Simulation summary

Formula, Symmetry, System, Method, Remark, Volume [Å3/atom], measured
VPt, P4/mmm, -, r2SCAN meta-GGA, -, 14.0, volume = 14.08 Å³/atom (diffraction)
Ba2GaNbO6, Fm-3m, -3% biaxial strain in the (111) plane, r2SCAN meta-GGA, -, 12.6, -
MgAlIn2, I-4m2, +1.5% biaxial strain in the (001) plane, MACE-MPA-0 (machine-learned potential), -, 23.2, -
HfSn2Te6, P-3m1, +2% biaxial strain in the (0001) plane, rVV10, -, 33.2, -
nickel monoaluminide (NiAl), Pmmn, -, r2SCAN meta-GGA, -, 12.2, NiAl (Pm-3m): volume = 11.96 Å³/atom (diffraction)
α-rhombohedral boron, -, +1.5% uniaxial strain along [11-20], DFT (PBEsol), -, 7.2, unstrained B (R-3m): volume = 7.32 Å³/atom (diffraction)
Ag1 C2 Na1, P4/mmm, -, MACE-MPA-0 (machine-learned potential), -, 19.6, -
C1 Nb1 Ru1 Zr1, P6_3mc, -, HSEsol+SOC, -, 14.1, -
Ni2 W1, P6/mmm, -, HSE06 hybrid DFT, -, 12.0, -
Cs2 Si1 Te4 Zn1, I-42m, -, PET-OMat-S+D3(BJ) (machine-learned potential), -, 35.7, -
Ga1 Mg5 Sn1, P4/mmm, -, r2SCAN+SOC, -, 22.0, -
tetradymite-type Bi2Se2Te, -, at 1.5 GPa, GFN1-xTB (tight binding), -, 26.5, Bi2Se2Te (R-3m) at ambient pressure: volume = 29.43 Å³/atom (diffraction)
Ca2Mg3Pd2, C2/m, +1% biaxial strain in the (001) plane, HSE06 hybrid DFT, -, 23.4, -
Cl6 Li2 Rb1 Y1, R-3, at 2 GPa, r2SCAN meta-GGA, -, 26.6, -
Be1 S3 Zn2, P3m1, at 1 GPa, HISS, -, 17.6, -
Hf1 N2 O1 Zr1, I4mm, -, r2SCAN meta-GGA, -, 17.5, -
Mg2HgZn2Se5, I-4m2, at 1 GPa, r2SCAN meta-GGA, -, 25.0, -
Nb1 Ni1 Ta1, Ima2, -, vdW-DF3-opt2, -, 15.4, -
Ba3Sr4O7, Immm, -, MACE-MPA-0 (machine-learned potential), -, 19.4, -
MnPd, P4/mmm, -, r2SCAN meta-GGA, -, 15.0, volume = 14.84 Å³/atom (diffraction)
MgSi5, P-6m2, -, DFT (PBEsol), -, 15.2, -
Ba1 O6 Rh1 Si1, P312, -, DFT (PBEsol), doubtful, 13.5, -
TaNi3, Pmmn, -, DFT (PBEsol), -, 11.9, volume = 12.34 Å³/atom (diffraction)
S1 Sc2 Te2, C2/c, -, DFT (PBEsol), -, 25.1, -